Simulation summary

Formula & Symmetry & System & Method & Remark & Result & experiment \\
\hline
Cs2InBiI6 & R3 & - & DFT (PBEsol) & - & hole mass (harmonic mean over directions) 0.049 m_e & - \\
Cd2ZnS2Se & P3m1 & - & GW (G0W0@LDA) & - & theoretical smallest direct gap 1.135 eV & - \\
Mg2PtPd3 & Cmmm & - & DFT (PBEsol) & - & lowest optical phonon at the zone centre (negative if imaginary) 104.4 cm⁻¹ & - \\
rock salt zirconium mononitride & - & - & r²SCAN+SOC & - & density of states within about 0.2 eV of the Fermi level 0.322 states/eV per atom; mean Fermi velocity 10.43 10⁵ m/s & - \\
CuLi2IrH6 & P-3m1 & - & SevenNet-0 (machine-learned potential) & - & elastic constant C11 47.83 GPa; elastic constant C12 18.81 GPa; elastic constant C13 8.89 GPa; elastic constant C33 153.1 GPa; elastic constant C44 -0.25 GPa & - \\
Y2Zr2Rh3 & R-3m & - & MACE-MPA-0 (machine-learned potential) & - & lowest optical phonon at the zone centre (negative if imaginary) 87.50 cm⁻¹ & - \\
NpCo2Ge2 & I4/mmm & - & rev-vdW-DF2+U+SOC & - & density of states within about 0.2 eV of the Fermi level 2.518 states/eV per atom; largest spin moment on one atom 0.022 μB & - \\
NaSrRhF6 & P312 & +2.4% equibiaxial strain in (0001), other strain components zero & DFT (r2SCAN) & doubtful & electron effective mass 5.01 m_e & - \\
C10H8As3O6Ta & C2 & - & HSE06+D3 & - & theoretical band gap 2.72 eV & - \\
BiRhF6 & R-3 & - & SevenNet-l3i5 (machine-learned potential) & - & formation energy -2.00 eV/atom & - \\
Sn2Ge2SSe3 & I4/mmm & at a pressure of 4 GPa & MS-PBEl & - & theoretical band gap 0.00 eV & - \\
Ta3V2CN4 & P3m1 & - & PET-OMat-S (machine-learned potential) & - & formation energy -1.00 eV/atom & - \\
Hf3Zr3PtSb2 & P-62m & ε_biax = -1% in the (11-20) plane & rMS-RPBEl & - & density of states within about 0.2 eV of the Fermi level 0.578 states/eV per atom & - \\
epsilon-indium(II) selenide & - & uniaxial strain ε = +2.4% along [11-20] & evGW0@r²SCAN & - & theoretical smallest direct gap 1.248 eV & unstrained InSe (P-6m2): band gap 1.31 eV (4 K, near-band-edge photoluminescence peak) \\
barium hexafluoronickelate(IV) & R-3m & - & DFT (r2SCAN) & - & theoretical band gap 2.03 eV & - \\
W2MnPtNi2 & P4mm & +1.6% biaxial strain in the (100) plane, other dimensions held & SOGGA & - & density of states within about 0.4 eV of the Fermi level 0.918 states/eV per atom; largest spin moment on one atom 2.839 μB & - \\
MoMnIrGe & F-43m & - & PET-OMat-S (machine-learned potential) & - & shear modulus (Hill average) 90.85 GPa; Young's modulus (Hill average) 239.5 GPa; elastic constant C11 315.1 GPa; elastic constant C12 171.4 GPa; elastic constant C44 106.2 GPa; Poisson's ratio (Hill average) 0.318 & - \\
CdRhCo2C & P4/mmm & - & mBEEF & - & density of states within about 0.2 eV of the Fermi level 0.658 states/eV per atom; spin polarisation near the Fermi level -30.51 %; largest spin moment on one atom 1.355 μB & - \\
In6GaAsP2Sb4 & Cm & - & SOGGA & - & formation energy -0.05 eV/atom & - \\
AgRh7 & R-3m & - & DFT (r2SCAN) & - & volume 14.2 Å³/atom & - \\
SbS2 & C2/m & ε_biax = +3% in the (001) plane & r²SCAN+D3(BJ) & - & longest distance from S to its first shell of neighbours 2.772 Å; strain normal to the (001) plane -3.469 % & - \\
Fe5Tl & P4/mmm & - & PET-OMat-S (machine-learned potential) & - & formation energy 0.26 eV/atom & - \\
Mg2HgZnS4 & Cm & lattice fixed to that of Cd2HgZnS4 & DFT (r2SCAN) & doubtful & hole mass (harmonic mean over directions) 0.436 m_e & - \\
InGeS3 & P-31m & - & PET-OMAD-S+D3(BJ) (machine-learned potential) & without LO-TO splitting & highest zone-center phonon 402 cm-1 & - \\